Calculated properties

According to LDA, AlGa2In2N5 (R3m) (+3% [11-20] uniaxial strain, lateral dimensions fixed) has an average nearest-neighbor distance of 2.135 angstrom, a shortest Ga–neighbor distance in the first coordination shell of 2.082 angstrom and a longest Ga–X distance (X = first-shell neighbor) of 2.205 angstrom.
At the PET-OMat-S (machine-learned potential) level, MoNbTi2O8 (Pm) shows a lowest q = 0 optical phonon frequency ν_opt (minus sign if imaginary) of -106.3 1/cm.
According to r2SCAN, Li8Te3O (Pm-3m) has a ΔE_f of -1.21 eV per atom.
At the PBE+D3(BJ) level, BiTeCl (P63mc) (remark: doubtful) shows an orientationally averaged electronic relative permittivity ε_r,∞ of 9.500 and a directionally averaged long-wavelength refractive index of 3.082.
According to PBE+D3(BJ), wurtzite HgS has an atomic volume of 26.1 Å³ per atom. Experimentally, HgS (F-43m) has a volume of 25.05 Å³/atom (diffraction).
At the MS2 level, CoPt2NiGe4 (Pm) (remark: doubtful: it includes the strain energy of another functional's geometry) shows a ΔE_f of -0.43 eV per atom.
At the PBE level, Zn8Cd2S8TeSe (Pm) shows a m_h* (harmonic average over directions) of 0.324 mₑ.
According to PBEsol, SiO2 (Cc) (under 4 GPa pressure) (remark: doubtful) has a m_h* (harmonic average over directions) of 2.916 mₑ.
According to HSE06@PBE, PdK2Br4 (P4/mmm) (cell parameters taken from K2PdCl4) has a calculated band-gap energy of 2.29 eV.
At the GFN1-xTB (tight binding) level, Nb3TaS8 (R3m) (remark: without LO-TO splitting) shows a maximum zone-center phonon frequency (no LO-TO splitting) of 349 1/cm.
According to LDA+U, Ba2TiPbO6 (Amm2) (+3% biaxial strain in the (001) plane) has a strain-induced change in total energy of 20.55 meV/atom and a mean in-plane stress σ_∥ (positive = tensile) of 7.503 GPa.
At the PBE level, RuCo3Si4 (R3) (+1.5% biaxial strain in the (10-10) plane) shows a density of states within about 0.2 eV of the Fermi energy of 0.495 states/eV per atom, a near-E_F spin polarization of -56.68 % and a max. atomic spin moment m_s of 0.325 Bohr magnetons.